{"formula": "TiS", "sg": "R3m", "measured": "TiS (P63/mmc): formation enthalpy -65 kcal/mol, or -1.41 eV/atom (298 K)", "xc": "r2SCAN+rVV10", "ΔE_f [eV per atom]": -1.4}
{"formula": "BaLa2Te4", "sg": "#122", "xc": "HSE06", "computed bandgap [eV]": 1.9}
{"formula": "Ge3Sb2O9", "sg": "#176", "xc": "r²SCAN", "ε_∞ (polaron model input)": 3.45, "static relative permittivity ε_s entering the polaron model": 7.8, "mean LO-phonon energy E_LO [meV]": 62}
{"formula": "LuCuI4", "sg": "#7", "case": "Te on the I site", "xc": "r2SCAN+rVV10, against HSE06's band edges", "remark": "relaxed again to a b axis 10% shorter than its try's", "donor energy level below the bottom of the conduction band [eV]": 2.81, "acceptor ionization energy [eV]": 1.38, "deepest defect energy level (above the VBM or below the CBM, whichever is closer) [eV]": 1.38, "E_peak of the acceptor emission [eV]": 1.57, "classical barrier for nonradiative carrier capture [eV]": 1.90}
{"formula": "K2MgP2S6", "sg": "#14", "xc": "DD-r2SCANH", "computed bandgap [eV]": 5.3}
{"formula": "Na7Mg8Au7HfSn3Sb2O28", "sg": "#1", "xc": "a hybrid's calculation of manganese's light (HSE06 ΔSCF on r2SCAN+U's structure, scaled to measurement)", "emission energy E_em of Mn²⁺ [eV]": 1.65}
{"formula": "KTiO2", "sg": "#166", "xc": "r²SCAN", "G [GPa]": 64, "Young modulus [GPa]": 161}
{"formula": "BaHgTe2", "sg": "#14", "xc": "r2SCAN+rVV10", "bulk modulus K [GPa]": 23}